{"formula": "Cd2PI", "sg": "P-4m2, no. 115", "xc": "r2SCAN+rVV10", "formation energy [eV/atom]": -0.3}
{"formula": "YbCd", "sg": "Pm-3m", "xc": "BEEF-vdW", "calculated band gap [eV]": 0.0}
{"formula": "Li2MoO4", "sg": "C2/c, no. 15", "xc": "hybrid DFT (HSE06)", "calculated least direct gap [eV]": 4.76}
{"formula": "SiP2OF2", "sg": "P1, no. 1", "xc": "hybrid DFT (HSE06)", "calculated band gap [eV]": 1.2}
{"formula": "Na3AlF6", "sg": "R-3, no. 148", "xc": "DFT (r2SCAN)", "volume [Å³/atom]": 12, "measured": "Na3AlF6 (P21/c): volume 11.72 Å³/atom (diffraction)"}
{"formula": "ThTiO4", "sg": "I4_1/amd, no. 141", "xc": "PET-MAD, Reuss's bound at 300 K (on a structure that the potential relaxed and DFT didn't)", "Reuss bulk modulus at 300 K by a learned potential [GPa]": 145}
{"formula": "Ag2ZnBr3Cl", "sg": "Pmn2_1, no. 31", "xc": "r2SCAN, static, by perturbation theory", "static d for like polarisations in the best direction [pm/V]": 1.06, "powder's static d [pm/V]": 0.71}
{"formula": "Hg2Zn2(SO4)3", "sg": "C2/c", "xc": "r2SCAN+rVV10", "net magnetic moment [μB/atom]": 0.0}